First-principles data

Compound; Space group; Case; Method; Remark; Result; observed
MgLa6Ga; P4/mmm; -; PET-OMAD-S (machine-learned potential); -; E_f -0.25 eV atom⁻¹; -
trigonal SiGe₃; #156; biaxially strained by -0.75% in the (0001) plane; GGA-PBEsol; -; mean atomic volume 21.9 Å³ per atom; -
tetragonal Cs₃CoBr₅; #140; nonmagnetic calculation; GGA-PBE; doubtful; c 15.03 Å; Cs3CoBr5 (tetragonal, I4/mcm): a = 9.62, c = 15.16 Å
rhombohedral HfSi₅N₈; #166; -; GGA-PBEsol; -; "elastic constant C13 119.6 GPa; elastic constant C33 538.1 GPa; elastic constant C44 180.4 GPa; VRH Poisson's ratio 0.212; longitudinal sound velocity v_l (polycrystalline) 9.695 km s⁻¹; transverse elastic wave velocity in the polycrystal 5.863 km s⁻¹"; -
tetragonal Ca₃GaN₃; #123; -; MACE-MPA-0 (machine-learned potential); -; bulk modulus B_0 73 GPa; -
Rb2Mn3Ge5O14; P1; -; PBE+U; -; E_f -2.11 eV atom⁻¹; -
pyrochlore Hg₂Nb₂O₇; -; biaxially strained by +1% in the (001) plane; MACE-MPA-0 (machine-learned potential); without LO-TO splitting; maximum zone-center phonon frequency (no LO-TO splitting) 813 cm⁻¹; -
SnS₂; -; two-dimensional structure, under an in-plane biaxial strain of +2%; HSEsol; -; calculated smallest valence-to-conduction band gap at the same k-point 2.636 eV; -
orthorhombic NbW₃; #65; -; LDA; -; "DOS within ~0.2 eV of E_F 0.407 states/eV per atom; average electron speed at the Fermi level 7.325 10⁵ m/s"; -
LiNbO3; P4mm; -; MACE-MPA-0 (machine-learned potential); without LO-TO splitting; maximum zone-center phonon frequency (no LO-TO splitting) 737 cm⁻¹; LiNbO3 (R-3): highest zone-centre phonon 738 cm⁻¹ (powder, Raman scattering)
Ta2NbCN2; Pm; +2.25% uniaxial strain along [010], other dimensions held; GGA-PBE; -; calculated energy gap 0.00 eV; -
orthorhombic Zr₃TiO₈; #38; -0.5% strain applied along the [100] axis; GGA-PBE; -; "maximum first-shell O–neighbour separation r_max 2.094 Å; mean transverse normal strain 0.190 %"; -
orthorhombic CaCO₃; #62; +1% strain applied along the [001] axis; GGA-PBE; -; mean atomic volume 12.9 Å³ per atom; unstrained CaCO3 (Pnma): volume 12.52 Å³/atom (diffraction)
zinc-blende BSb; -; -; GGA-PBE; -; mean atomic volume 18.3 Å³ per atom; -
beta-GaSe; #194; -; PBE+D3(BJ); -; "a-axis lattice constant 3.767 Å; c 15.90 Å; ρ 5.054 g/cm³; average nearest-neighbor distance 2.458 Å; distance from gallium to the closest atom in its first coordination shell 2.442 Å; maximum first-shell Ga–neighbour separation r_max 2.474 Å"; a = 3.76, c = 15.94 Å (X-ray diffraction), density 5.03 g/cm³ (hexagonal)
tetragonal Sc₄YN₅; #139; -; GGA-PBE; -; DOS within ~0.2 eV of E_F 0.023 states/eV per atom; -
orthorhombic Si₃C₂Ge; #44; biaxially strained by -3% in the (001) plane; MS2; -; DOS within ~0.2 eV of E_F 0.118 states/eV per atom; -
rhombohedral Mn₂CoAgSb₂; #160; -; PET-OMat-S (machine-learned potential); -; bulk modulus B_0 88 GPa; -
trigonal ZrSi₅C₆; #157; -; GFN1-xTB (tight binding); -; "elastic constant C33 360.2 GPa; elastic constant C44 71.67 GPa; VRH Poisson's ratio 0.298; longitudinal sound velocity v_l (polycrystalline) 9.271 km s⁻¹; transverse elastic wave velocity in the polycrystal 4.969 km s⁻¹; Debye temperature from elastic constants 721.7 K"; -
Rb2V5O13; I4mm; -; PBE+U; -; "a-axis lattice constant 7.977 Å; c 11.52 Å"; -
monoclinic Hg₃S₂Te; #5; biaxially strained by +2.4% in the (100) plane; PBE+D3(BJ); -; mean atomic volume 26.8 Å³ per atom; -
GaN; -; +2% strain applied along the [0001] axis; HSE06@PBE; -; calculated smallest valence-to-conduction band gap at the same k-point 3.005 eV; unstrained GaN (P63mc): band gap 3.3 eV (298 K)
trigonal SnO₂; #154; with the lattice vectors of TiO₂; HSE06; -; calculated smallest valence-to-conduction band gap at the same k-point 3.515 eV; unstrained SnO2 (P42/mnm): band gap 3.6 eV (300 K, optical)
rhombohedral InGaZnO₄; #160; -3.6% [0001] uniaxial strain, lateral dimensions fixed; BLYP; -; electron effective mass 0.18 m_0; unstrained InGaZnO4 (amorphous): electron mass 0.34 m_e
Ni; Fm-3m; +0.8% biaxial strain in the (111) plane; GGA-PBE; -; "a-axis lattice constant 3.530 Å; ρ 8.865 g/cm³; average nearest-neighbor distance 2.485 Å; distance from nickel to the closest atom in its first coordination shell 2.485 Å; maximum first-shell Ni–neighbour separation r_max 2.506 Å; out-of-plane strain normal to (111) -0.468 %"; "unstrained Ni (cubic, Fm-3m): density 8.9 g/cm³ (293 K); unstrained Ni (fcc, Fm-3m): a = 3.524 Å"
monoclinic CoNiAu₂Sn₄; #12; biaxially strained by -4.5% in the (001) plane; WC; -; "DOS within ~0.2 eV of E_F 0.478 states/eV per atom; ΔE vs. the undeformed cell 37.98 meV per atom; average in-plane stress (σ_xx + σ_yy)/2 (tensile > 0) -7.094 GPa"; -
ZrGe; Fm-3m; -; LDA; -; "a-axis lattice constant 5.362 Å; ρ 7.058 g/cm³; average nearest-neighbor distance 2.681 Å"; -
tetragonal Pb₂TiMnO₆; #123; -0.8% strain applied along the [110] axis; LDA; -; mean transverse normal strain 0.225 %; -
tetragonal TiZrSi₂O₈; #119; with the lattice vectors of HfZrSi₂O₈; WC; -; calculated smallest valence-to-conduction band gap at the same k-point 2.295 eV; -
tetragonal CdSnP₂; #122; with the lattice vectors of ZnSnP₂; GGA-PBEsol; -; min. optical phonon freq. at Γ (imag. as negative) 27.04 cm⁻¹; -
β-ZnP₂O₆; -; +1% strain applied along the [010] axis; GGA-PBEsol; -; calculated smallest valence-to-conduction band gap at the same k-point 4.825 eV; -
cubic Ge₅SiN₈; #216; -; GGA-PBEsol; doubtful: it includes the strain energy of another functional's geometry; E_f -0.23 eV atom⁻¹; -